DFT results

With DFT (LDA), we obtain for IrCo3 [Pm-3m, cubic] (same cell size and shape as IrPd3) a net magnetic moment μ of 1.53 μB/atom. With PET-OMAD-S (machine-learned potential), we obtain for Ge6SSe3Te2 [P3m1, trigonal] a heat of formation of -0.19 eV atom⁻¹. Calculations on Zr2TiWSi4 [Pm, monoclinic] ((001) biaxial strain, ε = +2.25%) with DFT (PBEsol) yield a mean atomic volume of 16.1 Å³/atom. Calculations on Cu4AuIn [C2/m, monoclinic] with r2SCAN-L yield a density of states within about 0.2 eV of the Fermi energy of 0.299 states/eV per atom. Calculations on Bi3TeS2 [P-3m1, trigonal] with PET-MAD-S 1.6 (machine-learned potential) (remark: doubtful: it includes the strain energy of another functional's geometry) yield a heat of formation of -0.31 eV atom⁻¹. In experiments on PbTe (Fm-3m), the volume is 33.60 Å³/atom (diffraction). With r2SCAN+rVV10, we obtain for lead monotelluride (PbTe) [I4/mmm, tetragonal] a mean atomic volume of 36.3 Å³/atom. With SCAN+rVV10, we obtain for Sc3Sb2Te [C2/m, monoclinic] (C2/m site ordering) (remark: doubtful: it includes the strain energy of another functional's geometry) an energy per atom referenced to the Immm atomic arrangement of 0.004 meV per atom. Calculations on TiP2O6F2 [P-3m1, trigonal] with HSE06+D3 yield a mean atomic volume of 12.9 Å³/atom. Calculations on Ba2HfOS3 [Immm, orthorhombic] with AM05 yield a mean atomic volume of 23.7 Å³/atom. Measurements on InN (F-43m) find a highest zone-centre phonon of 457 cm⁻¹ (film, Raman scattering). With GFN1-xTB (tight binding), we obtain for rock-salt InN [Fm-3m] (remark: without LO-TO splitting) a maximum zone-center phonon frequency (no LO-TO splitting) of 257 cm^-1. With BEEF-vdW, we obtain for Hf3SiO [Cmcm] (+2.25% shear strain between [100] and [010]) a density of states within about 0.2 eV of the Fermi energy of 0.292 states/eV per atom. With DFT (r2SCAN), we obtain for Y3Pd3CdIn2 [Amm2, orthorhombic] a heat of formation of -0.86 eV atom⁻¹. With SevenNet-l3i5 (machine-learned potential), we obtain for YNbSe4 [I41/a] (at 2 GPa) a mean atomic volume of 24.4 Å³/atom. Calculations on Mg2AgAlTe4 [I-42m] (-1% biaxial strain in the (100) plane) with r2SCAN+rVV10 yield a me* of 0.17 mₑ. Calculations on ordered SnS0.5Se1.5 [Pmn2_1, orthorhombic] with rev-vdW-DF2 (remark: doubtful) yield a me* of 0.27 mₑ. With DFT (r2SCAN), we obtain for MnFeCo20Cu2 [Amm2, orthorhombic] a calculated band-gap energy of 0.00 eV.